Computed values

When B11 CuTi (biaxial ε_∥ = -3%, (110) plane) is calculated with DFT (r2SCAN) (remark: without LO-TO splitting), the top zone-centre optical mode is 332 cm⁻¹.
When orthorhombic GeO₄Zr (No. 20) is calculated with DFT-PBEsol (remark: without LO-TO splitting), the top zone-centre optical mode is 993 cm⁻¹. Experiment gives GeO4Zr (I41/a) a highest zone-centre phonon of 802 cm⁻¹ (powder, Raman spectroscopy).
We ran DD-PBE0 on orthorhombic Al₃Ga₂InP₆ (No. 25) (cell parameters taken from InGa₂Al₃As₆) and found that its theoretical direct band gap is 1.823 eV.
When trigonal SSe₂TeV₂ (No. 156) is calculated with r2SCAN+rVV10, the crystallographic density D_x is 5.473 g/cm3, the average distance from each atom to its closest neighbor is 2.486 Å, the lattice parameter along the a axis is 3.432 Å, the c lattice constant is 12.48 Å and the ⟨d_NN⟩ (V site, 6-fold coordination) is 2.521 Å.
When tetragonal CuNSr₂Zn (No. 123) is calculated with DFT (r2SCAN), the density of states within about 0.2 eV of the Fermi energy is 0.699 states/eV per atom, the ħω_p (directional average) is 4.277 eV, the in-plane Drude plasma frequency is 3.590 eV, the ħω_p,c is 5.395 eV, the direction-averaged ρλ is 13.36 10⁻¹⁶ Ω m² and the ab-plane ρ × λ is 20.11 10⁻¹⁶ Ω m².
When Cu2GaZn3 (P-4m2) is calculated with MACE-MPA-0 (machine-learned potential), the Hill-averaged shear modulus G_H is 12.39 GPa, the VRH Young's modulus is 35.12 GPa, the elastic constant C11 is 89.03 GPa, the elastic constant C12 is 56.01 GPa, the elastic constant C13 is 66.47 GPa and the elastic constant C33 is 80.81 GPa.
We ran r2SCAN+D3(BJ)-ATM on rhombohedral C₄CuGaNP₃ (No. 160) and found that its highest Γ-point phonon frequency of the simulation cell is 2281 cm⁻¹.
When tetragonal AlAs₂GaO₈ (No. 119) is calculated with DFT (r2SCAN) (remark: doubtful: two programs disagree under PBEsol), the n_e − n_o is 0.154.